At the mBJ level, Ga2SeTe2 (space group Imm2) (at 4 GPa) shows a calculated E_gap of 1.5 eV. As measured, Ga2SeTe2 (defect zincblende with ordered vacancy planes, F-43m) at ambient pressure has a band gap of 1.22 eV (optical transmission and reflectance).
According to HISS, CuVO3 (space group Cmcm) (remark: doubtful) has a calculated E_gap of 2.0 eV.
At the WC level, RbAuC2 (space group P4/mmm) (-4.5% uniaxial strain along [001]) shows a calculated E_gap of 1.6 eV.
According to HSE06 hybrid DFT, ordered KMgAs0.5Sb0.5 (space group P4mm) has a calculated E_gap of 1.8 eV.